[B3LYP] zinc-blende BP (space group F-43m), +3% biaxial strain in the (001) plane, other dimensions held: computed minimum direct band gap = 4.518 eV; vs observed: BP (F-43m): smallest direct gap = 4.25 eV (film, photo- and electroreflectance)